Calculated properties

Calculations on CuF6Nb (Fm-3m, cubic) with SevenNet-l3i5+D3(BJ) (machine-learned potential) yield a bulk modulus of 42 GPa.
Calculations on Ir3Li (P4/mmm) with SevenNet-l3i5 (machine-learned potential) yield a bulk modulus of 256 GPa.
With SevenNet-l3i5 (machine-learned potential), we obtain for SnHfO3 (R3m) a bulk modulus of 119 GPa.
Calculations on ordered Na0.5Li1.5Te (P-4m2, tetragonal) with MACE-MPA-0 (machine-learned potential) yield a bulk modulus of 21 GPa.
Calculations on Al2GaNi2V (I4/mmm, tetragonal) with PET-OMat-S (machine-learned potential) yield a bulk modulus of 152 GPa.
With MACE-MPA-0 (machine-learned potential), we obtain for GeN4Sc2Zn (I-4, tetragonal) a bulk modulus of 126 GPa.
Calculations on AuCaP2Pd (I-4m2, tetragonal) with PBEsol yield a bulk modulus of 110 GPa.
With PET-OMAD-S (machine-learned potential), we obtain for AlNi (Pmmn, orthorhombic) a bulk modulus of 153 GPa. In experiments on AlNi (Pm-3m), the bulk modulus is 158 GPa.
Calculations on AgCu6Pt (P4/mmm, tetragonal) with EAM (force field) yield a bulk modulus of 96 GPa.
With PBEsol+D3(BJ)-ATM, we obtain for ordered Cs2Te0.5Se0.5 (P4/mmm, tetragonal) a bulk modulus of 14 GPa.
Calculations on C2N2V3Zr (Pmmm, orthorhombic) with PBEsol yield a bulk modulus of 301 GPa.
Calculations on InNi6Sb (P-6m2, hexagonal) with PET-OMat-S (machine-learned potential) yield a bulk modulus of 157 GPa.
With PET-OMat-S (machine-learned potential), we obtain for CdHg2SeTe2 (Cm, monoclinic) a bulk modulus of 36 GPa.
Calculations on HfSiC2 (Cm) with PET-OMAD-S (machine-learned potential) yield a bulk modulus of 139 GPa.
With SevenNet-0 (machine-learned potential), we obtain for CuHf2Zr (P4/mmm, tetragonal) a bulk modulus of 123 GPa.
With PET-OMat-S (machine-learned potential), we obtain for Hf2InLi (P4/mmm, tetragonal) a bulk modulus of 79 GPa.
Calculations on Al3GaGeO8 (Cm, monoclinic) with PBEsol yield a bulk modulus of 177 GPa.
Calculations on WTi5 (C2/m) with PET-OMat-S (machine-learned potential) yield a bulk modulus of 116 GPa.
With PBEsol, we obtain for CdHgS4Se2Zn4 (Cm, monoclinic) a bulk modulus of 68 GPa.
With optB88-vdW, we obtain for I2SSr2 (P-3m1, trigonal) a bulk modulus of 21 GPa.
Calculations on AgAl2Ti (P4mm, tetragonal) with PET-OMat-S (machine-learned potential) yield a bulk modulus of 101 GPa.
Calculations on In2PdPtTi2 (P-6m2, hexagonal) with HSE06 yield a bulk modulus of 148 GPa.
Calculations on Ni5Ta (P-62m, hexagonal) with HSE06 yield a bulk modulus of 231 GPa.
Calculations on MgGa2SnAs4 (I-42m) with PET-MAD-S 1.6 (machine-learned potential) yield a bulk modulus of 57 GPa.